Simulation summary

## Zr2TiN3 (P-3m1)
LAK results
remark: doubtful: it includes the strain energy of another functional's geometry
E_f: -1.79 eV per atom

## ordered Sc0.8Ga0.2N (C2/m)
PBE results
remark: without LO-TO splitting
highest optical phonon frequency at Γ: 605 1/cm

## Li4Ag3KS4 (P-43m)
MS2 results
hole conductivity effective mass (directional harmonic mean): 0.544 m_0

## ordered Al0.5Ga0.5Bi (P3m1)
PET-OMat-S (machine-learned potential) results
bulk elastic modulus: 36 GPa

## kyawthuite (BiSbO4), (001)-plane biaxial strain: +2%, cell clamped out of plane
PBEsol results
remark: without LO-TO splitting
highest optical phonon frequency at Γ: 719 1/cm
measured: unstrained BiSbO4 (C2/c): highest zone-centre phonon = 783 cm⁻¹ (powder, Raman)

## ScYB2N4 (Cm)
LDA results
theoretical energy band gap: 0.50 eV

## W2MoReTe8 (Pmm2)
rev-vdW-DF2 results
E_f: -0.04 eV per atom

## SiGe (Pmma)
Tersoff (force field) results
lowest zone-center optical phonon frequency (negative if imaginary): 180.2 1/cm

## D023 Pd3Mn (I4/mmm), spin polarisation off
PW91 results
DOS near EF (about ±0.4 eV): 2.029 states/eV per atom

## GaN (P6_3/mmc)
MS2 results
conduction-band effective mass: 0.19 m_0
measured: GaN (P63mc): electron mass = 0.22 m_e (300 K, experimental literature value)

## Pb2GaVO6 (P4/mmm), at 4 GPa
PBEsol results
remark: doubtful: the k-mesh, or the interpolation on it, may be too coarse
DOS near EF (about ±0.2 eV): 0.067 states/eV per atom

## cubic Pb2MgTeO6
PBE results
lowest zone-center optical phonon frequency (negative if imaginary): -112.0 1/cm

## moschelite (HgI)
HSE06@PBE results
theoretical minimum direct band gap: 2.600 eV

## NbIrS4, nanosheet, at the lattice parameters of TaNbS4
rSCAN results
electron affinity χ: 5.00 eV

## HfVW (Imma)
SevenNet-0 (machine-learned potential) results
modulus of rigidity (Hill average): 28.40 GPa
Hill Young's modulus EH: 81.01 GPa

## AlInCu2O4 (C2/m), +1% biaxial strain parallel to (001)
r2SCAN results
remark: doubtful
hole conductivity effective mass (directional harmonic mean): 2.936 m_0